| Formula | Symmetry | Case | Functional | Remark | Result | measured |
|---|---|---|---|---|---|---|
| SiZr2 | #139 | (100)-oriented surface, 5.8 Å thin film | DFT-LDA | doubtful: it includes the strain energy of another functional's geometry | surface energy γ 2.18 J/m² | - |
| Na4GaI5 | C2/m | - | PET-MAD-S 1.6 (machine-learned potential) | - | V/N 33.6 Å^3/atom | - |
| Ag3PSe4 | #121 | Au atom occupying an Ag lattice site (site 1 of 2), 1 out of 12 | HSE | doubtful: it includes the strain energy of another functional's geometry | energy of substitution 0.67 eV | - |
| Cl6InNiRb | #149 | - | HSE | - | V/N 29.7 Å^3/atom | - |
| BaS4Ti | #15 | (001)-oriented surface, 5.6 Å thin film | HISS | - | calculated Eg 3.03 eV | - |
| Co2Ni2Ru | #12 | (100)-oriented surface, 10.8 Å thin film | HSE | - | calculated Eg 0.00 eV | - |
| Al9Cu4Pt2 | #146 | neutral Al vacancy (site 5 of 5), 30-atom supercell, referenced to the pure elements | r2SCAN-L | doubtful: it includes the strain energy of another functional's geometry | E_f 1.14 eV | - |
| Ag5InSr | #119 | (100)-oriented surface, 3.6 Å thin film | GGA-PBEsol | - | surface energy γ 0.97 J/m² | - |
| TaNi2Te2 | Pnma | - | r2SCAN+D3(BJ) | - | lattice constant a 6.408 Å; lattice constant b 3.557 Å; c 17.16 Å; mass per unit volume 9.402 g/cm^3; mean nearest-neighbour distance 2.499 Å; average layer spacing d_avg 8.579 Å | a = 6.488, b = 3.566, c = 17.014 Å (diffraction, on the paper's own axes) |
| BiPd4Pt4 | #139 | (100)-oriented surface, 8.5 Å thin film | rev-vdW-DF2 | doubtful: it includes the strain energy of another functional's geometry | surface energy γ 1.90 J/m² | - |
| AlAs8Ga3Sr6 | #1 | - | GGA-PBEsol | - | CBM effective mass 0.32 m_0 | - |
| AgCCa2Ir | #123 | Pt atom occupying an Ag lattice site, 1 out of 6 | DFT-LDA | - | electronic density of states near the Fermi level (within about 0.4 eV) 0.364 states/eV per atom | - |
| Hf3RhPd2Al3 | P-62m | (10-10) surface, 18.6 Å film | HSEsol | - | calculated Eg 0.00 eV | - |
| Al2CuTi | #166 | (11-20)-oriented surface, 7.1 Å thin film | r²SCAN | - | surface energy γ 1.34 J/m² | - |
| SrCaCr2O8 | C2/m | - | CHGNet 0.3.0 (machine-learned potential) | - | frequency of the highest optical mode at Γ in the computed cell 846.7 cm^-1; mixing energy relative to CaCrO4 and SrCrO4 in the Imma structure 1.549 meV per atom | - |
| GeO4Ti | #109 | neutral Ti vacancy, simulation box of 48 atoms | r2SCAN+D3(BJ) | doubtful: the moment doesn't fit the electron count, so bands are partly filled on this k-mesh | cell spin magnetic moment 2.942 μB; largest local spin magnetic moment μ_spin 0.768 μB | - |
| MoReS3Se | #8 | two-dimensional (2D) nanosheet, 3-layer | r2SCAN+D3(BJ) | - | mean nearest-neighbour distance 2.400 Å; separation of the outermost nuclei along the surface normal 15.93 Å; average layer spacing d_avg 6.276 Å | - |
| PtTe4Y5 | #139 | - | r²SCAN | - | formation energy per atom -1.50 eV/atom | - |
| CdMgSSe | #8 | (010)-oriented surface, 6.3 Å thin film | HISS | - | calculated minimum direct energy gap 3.690 eV | - |
| Al3NP2 | #186 | neutral Al on the P site (site 2 of 2), 48-atom supercell, referenced to the pure elements | HSE | doubtful: it includes the strain energy of another functional's geometry | E_f 4.14 eV | - |
| RuIr3S8 | R-3 | - | r²SCAN | - | electronic density of states near the Fermi level (within about 0.4 eV) 0.599 states/eV per atom; mixing energy relative to IrS2 and RuS2 in the Pa-3 structure 11.56 meV per atom | - |
| InSn2 | #139 | - | TM | - | electronic density of states near the Fermi level (within about 0.2 eV) 0.518 states/eV per atom | - |
| Heusler GaNi2Sc | - | - | DFT-LDA | doubtful: it includes the strain energy of another functional's geometry | formation energy per atom -0.62 eV/atom | - |
| ordered Mg1.5Zn0.5Au | #123 | (101)-oriented surface, 9.4 Å thin film | DFT-LDA | - | electronic density of states near the Fermi level (within about 0.2 eV) 0.371 states/eV per atom | - |
| Al4Ga3P7 | #146 | neutral Al vacancy (site 1 of 2), simulation box of 28 atoms | PBEsol+D3(BJ) | doubtful: the moment doesn't fit the electron count, so bands are partly filled on this k-mesh | cell spin magnetic moment 2.778 μB; largest local spin magnetic moment μ_spin 0.204 μB | - |
| Ag2Nb2SSe5 | #38 | - | HSE | - | electronic density of states near the Fermi level (within about 0.4 eV) 0.056 states/eV per atom | - |
| LiNbO3-type MgO3Ti | #161 | - | r2SCAN+D3(BJ) | - | V/N 10.1 Å^3/atom | MgO3Ti (R-3): volume 10.25 Å³/atom (diffraction) |
| CaHfO3 | R-3 | - | SevenNet-l3i5+D3(BJ) (machine-learned potential) | - | V/N 13.5 Å^3/atom | - |
| Au9Ag2Sn | P4/mmm | neutral Ag vacancy, 24-atom cell, from the pure elements | MACE-MPA-0 (machine-learned potential) | - | E_f 0.60 eV | - |
| Co2PdTi2 | #127 | (101)-oriented surface, 9.3 Å thin film | rev-vdW-DF2 | doubtful: it includes the strain energy of another functional's geometry | surface energy γ 2.38 J/m² | - |
| S2Se2SnZr | #156 | Cl atom occupying a S lattice site (next to 3 Zr), Cl doping level: 25% | r2SCAN+D3(BJ) | - | lattice constant a 3.716 Å; c 12.15 Å; avg. dopant–NN distance (3 neighbors) 2.676 Å; volume change per atom -0.460 % | - |
| RbTl3Ta2S2Br10 | Pmm2 | - | r²SCAN | doubtful: the cell and its end members may not have kept one structure | mixing energy relative to Tl2TaSBr5 and Rb2TaSBr5 in the I4mm structure 0.709 meV per atom | - |